Calculated properties

* Sc2InAl3Mg3O12 [Cm]: DFT-r2SCAN m_e* 0.43 m_e
* SnSi5Ge6 [P3m1], +3% biaxial strain in the (0001) plane, other dimensions held: GFN1-xTB (tight binding) strain-induced change in total energy 20.26 meV atom⁻¹, average of the two in-plane principal stresses (tension taken as positive) 4.084 GPa
* Cd3MgS3Se [R3m]: PET-OMAD-S (machine-learned potential) bulk modulus B 57 GPa
* Sn2Si3Ge5 [R3m], -0.75% (11-20) biaxial strain: PET-OMat-S (machine-learned potential) average volume per atom 24.7 Å³/atom
* SnGeSi [Cm], +0.8% (001) biaxial strain: GFN1-xTB (tight binding) average volume per atom 26.0 Å³/atom
* ZrCl3 (zirconium(III) chloride) [P6_3/mcm], +1.6% (0001) biaxial strain, out-of-plane dimension fixed: r2SCAN+D3(BJ) (remark: doubtful: the k-points may have missed a band edge, or a crossing of bands) electronic density of states near the Fermi level (within about 0.2 eV) 0.059 states/eV per atom
* KNaSe [P4/nmm]: DFT-PBEsol density 2.529 g/cm^3, mean nearest-neighbour (NN) spacing 3.074 Å, lattice constant a 5.075 Å, length of lattice vector c 7.193 Å, ⟨d_NN⟩ (K site, 4-fold coordination) 3.238 Å
* AgLiTa2S6 [Cmmm], pressurized to 1.5 GPa: PET-OMAD-S (machine-learned potential) average volume per atom 19.3 Å³/atom
* MgSn2CoO4 [Pm]: HSEsol net magnetic moment μ 0.00 Bohr magnetons per atom
* CdBe3S4 [P3m1]: WC average volume per atom 16.5 Å³/atom
* Bi2AlFeO6 [R3]: mBJ (remark: not the ground state) maximum site-projected spin moment 4.121 μ_B
* CaMgCl4 [C2/m], under uniaxial strain of +2% in the [010] direction, other dimensions fixed: PBE+D3(BJ) mean nearest-neighbour (NN) spacing 2.559 Å, minimum first-shell distance around Cl 2.490 Å, longest Cl bond length in the first coordination shell 2.737 Å
* MoP [P-6m2], -3% uniaxial strain along [11-20], other dimensions held: DFT-PBE (remark: without LO-TO splitting) top zone-centre optical mode 414 1/cm; vs measured: unstrained MoP (P-6m2): highest zone-centre phonon = 409 cm⁻¹ (single crystal, Raman at room temperature)
* HfNbAlC [P6_3mc]: DFT-PBE average volume per atom 15.6 Å³/atom
* BaPtSi [P2_13]: DFT-r2SCAN (remark: doubtful: it includes the strain energy of another functional's geometry) formation energy -1.05 eV/atom
* Ga2PAs [P-4m2]: PET-OMAD-S (machine-learned potential) average volume per atom 21.4 Å³/atom